Compound	Symmetry	System	lab value	Method	Result
Al₂CaGa₂	P3̄m1	at the lattice parameters of CaAl₂Si₂	-	AM05	DOS near EF (about ±0.2 eV) 0.545 states/eV per atom
rutile GeO₂	-	3 GPa	GeO2 (P42/mnm) at ambient pressure: volume 9.22 Å³/atom (diffraction)	PBEsol	volume 9 A^3/atom
Pt2Cu3	P-3m1	-	-	r2SCAN	volume 15 A^3/atom
C15 LuNi₂	-	-	LuNi2 (F-43m): Debye temperature 278 K (polycrystal, calorimetric, Cp/T against T² below 4 K)	PET-OMAD-S (machine-learned potential)	polycrystalline P-wave velocity 4.285 km s⁻¹; polycrystalline transverse sound velocity 2.240 km s⁻¹; Debye temperature from elastic constants 308.1 K
AlGaN₃Sc	P3m1	at the lattice parameters of ScInAlN₃	-	LDA (VWN)	calculated direct band gap 1.842 eV
CaNi2As2	I4/mmm	-	-	PET-OMAD-S (machine-learned potential)	elastic constant C44 35.08 GPa; isotropic Poisson ratio (VRH) 0.328; polycrystalline P-wave velocity 4.705 km s⁻¹; polycrystalline transverse sound velocity 2.382 km s⁻¹; Debye temperature from elastic constants 315.0 K
rock salt PbTe	Fm3̄m	under biaxial strain of +1.5% in the (001) plane	-	PBEsol	lowest zone-center optical phonon frequency (negative if imaginary) 20.17 cm⁻¹
Ca2MgWO6	Fm-3m	-	-	WC	calculated direct band gap 2.846 eV
Na2PtH4	I4/mmm	-1% biaxial strain in the (001) plane	-	PBEsol	G_VRH 13.64 GPa; polycrystalline Young's modulus (Hill) 34.98 GPa; elastic constant C11 54.09 GPa; elastic constant C12 11.86 GPa; elastic constant C13 14.60 GPa
Cd₃V	I4/mmm	-	-	PW91	formation energy per atom 0.2 eV per atom
RuSiW	F4̄3m	-	-	PBEsol	volume 16 A^3/atom
Ti2MoCN2	P3m1	-	-	PET-OMat-S (machine-learned potential)	formation energy per atom -1.1 eV per atom